We ran r2SCAN on AlPtTh (Pnma, No. 62) and found that its cell volume per atom is 21 Å³/atom.
When B7Ba2N3O8 (C2, No. 5) is calculated with r2SCAN, the cell volume per atom is 13 Å³/atom.
We ran PBE on B3Ca5FO9 (Cm, No. 8) and found that its cell volume per atom is 13 Å³/atom. Experiment gives B3Ca5FO9 (Cm) a volume of 12.59 Å³/atom (diffraction).
When LaLi3O (P4/nmm, No. 129) is calculated with r2SCAN, the cell volume per atom is 23 Å³/atom.
When Li3Rh (Fm-3m) is calculated with r2SCAN, the cell volume per atom is 13 Å³/atom.
We ran r2SCAN on CaFe2P2 (I4/mmm, No. 139) and found that its cell volume per atom is 16 Å³/atom. Measurements on CaFe2P2 (I4/mmm) find a volume of 14.84 Å³/atom (diffraction).
When KMnOCl2 (I4/mcm) is calculated with r2SCAN+U, the cell volume per atom is 20 Å³/atom.
When AgCsF3 (Pm-3m, No. 221) is calculated with r2SCAN, the cell volume per atom is 17 Å³/atom. In experiments on AgCsF3 (I4/mcm), the volume is 17.94 Å³/atom (diffraction).
When CaMnCl4 (I41/a) is calculated with r2SCAN+U+rVV10, the cell volume per atom is 24 Å³/atom.
When AgBi3S5 (C2/m) is calculated with LDA, the cell volume per atom is 23 Å³/atom. Experimentally, it has a volume of 24.56 Å³/atom (293 K, diffraction).
When Br2F2Ta (Pc, No. 7) is calculated with r2SCAN+rVV10, the cell volume per atom is 25 Å³/atom.
We ran PBE on Sr2MgSb2 (Cmc21) (no spin) and found that its cell volume per atom is 35 Å³/atom.
When Sr2BiI2 (R-3m) is calculated with r2SCAN+D3, the cell volume per atom is 42 Å³/atom.
When As2Be2KLi (P4mm, No. 99) is calculated with r2SCAN, the cell volume per atom is 19 Å³/atom.
We ran r2SCAN on B2Cu2S3 (C2/m, No. 12) and found that its cell volume per atom is 15 Å³/atom.
We ran r2SCAN+rVV10 on Ba2Be3MgP4 (C222, No. 21) and found that its cell volume per atom is 19 Å³/atom.
When lithium chloride (P63mc, No. 186) is calculated with r2SCAN, the cell volume per atom is 20 Å³/atom. Experiment gives LiCl (Fm-3m) a volume of 17.00 Å³/atom (diffraction).
We ran r2SCAN on NiSiU (Pnma, No. 62) and found that its cell volume per atom is 16 Å³/atom.
We ran r2SCAN on AlPdTh (P-62m, No. 189) and found that its cell volume per atom is 21 Å³/atom.
We ran PBE on NaAlH4 (P-1) and found that its cell volume per atom is 17 Å³/atom. As measured, NaAlH4 (I41/a) has a volume of 11.92 Å³/atom (diffraction).
When Pt2Mo-type VNi2 (Immm) is calculated with PBE, the cell volume per atom is 11 Å³/atom. Experimentally, it has a volume of 11.57 Å³/atom (diffraction).
When AlB2-type titanium diboride (P6/mmm, No. 191) is calculated with r2SCAN, the cell volume per atom is 9 Å³/atom. Experimentally, it has a volume of 8.55 Å³/atom (diffraction).
We ran r2SCAN+rVV10 on hexagonal Sb2Te (P-3m1) and found that its cell volume per atom is 32 Å³/atom.
When Fe2GaMn (Cmcm, No. 63) is calculated with r2SCAN, the cell volume per atom is 13 Å³/atom.